Computed values

Compound	Space group	System	Theory	Remark	Result	experiment
2H-MoTe2	P63/mmc	-	LDA	-	calculated largest E_g near the Fermi energy 0.642 eV; calculated energy of the lowest unoccupied state relative to the highest occupied state 0.642 eV	band gap = 0.96 eV (2H (alpha), 77 K, scanning tunneling spectroscopy)
CuAu-I ordered In₀.₅Ga₀.₅As	-	-	r²SCAN	-	calculated largest E_g near the Fermi energy 0.287 eV; calculated energy of the lowest unoccupied state relative to the highest occupied state 0.287 eV	In0.5Ga0.5As (alloy, F-43m): band gap = 0.72 eV (polycrystal, 300 K, direct, n = 5e16 to 2.5e18 cm-3, photoconductivity)
trigonal GeSi₂	P3m1	Al substitutional on Ge (Al_{Ge}) (site 2 of 2), 1/8 substitution	r²SCAN	-	calculated largest E_g near the Fermi energy 0.566 eV; calculated energy of the lowest unoccupied state relative to the highest occupied state 0.000 eV	-
Pb3Se2Te	Immm	neutral Te vacancy, 30-atom cell	PBE0@PBE	doubtful	calculated largest E_g near the Fermi energy 1.117 eV	-
monoclinic C₄KLa	C2	-	PBE	-	calculated largest E_g near the Fermi energy 2.375 eV; calculated energy of the lowest unoccupied state relative to the highest occupied state 2.375 eV	-
cubic BaHfO₆SrTi	F-43m	neutral Hf vacancy (V_{Hf}), 40-atom supercell	PBE	doubtful: the moment doesn't fit the electron count, so bands are partly filled on this k-mesh	calculated largest E_g near the Fermi energy 2.420 eV; calculated energy of the lowest unoccupied state relative to the highest occupied state 0.000 eV	-
GeSiO4	P-421m	Ga substituting for Ge, 1 in 4	PBE+D3(BJ)	-	calculated largest E_g near the Fermi energy 3.288 eV; calculated energy of the lowest unoccupied state relative to the highest occupied state 0.000 eV	-
α-LiGaO2	R-3m	neutral H interstitial, 28-atom cell	r²SCAN	-	calculated largest E_g near the Fermi energy 4.837 eV; calculated energy of the lowest unoccupied state relative to the highest occupied state 0.000 eV	undoped LiGaO2 (Pna21): band gap = 5.6 eV (powder, optical band gap)
tetragonal InPS₄	I-4	-	PW91	-	calculated largest E_g near the Fermi energy 2.311 eV; calculated energy of the lowest unoccupied state relative to the highest occupied state 2.311 eV	band gap = 3.44 eV
sphalerite SeZn	-	neutral Li interstitial (Liᵢ), 32-atom supercell	PBE+D3(BJ)	-	calculated largest E_g near the Fermi energy 1.357 eV; calculated energy of the lowest unoccupied state relative to the highest occupied state 0.000 eV	undoped SeZn (cubic, F-43m): band gap = 2.8 eV
monoclinic GeN₈Si₂Sn₃	Pm	-	HSE06@PBE	-	calculated largest E_g near the Fermi energy 2.495 eV; calculated energy of the lowest unoccupied state relative to the highest occupied state 2.495 eV	-
orthorhombic ordered Hf₀.₇₅Zr₀.₂₅O₂	Amm2	-	HSEsol	-	calculated largest E_g near the Fermi energy 5.977 eV; calculated energy of the lowest unoccupied state relative to the highest occupied state 5.977 eV	-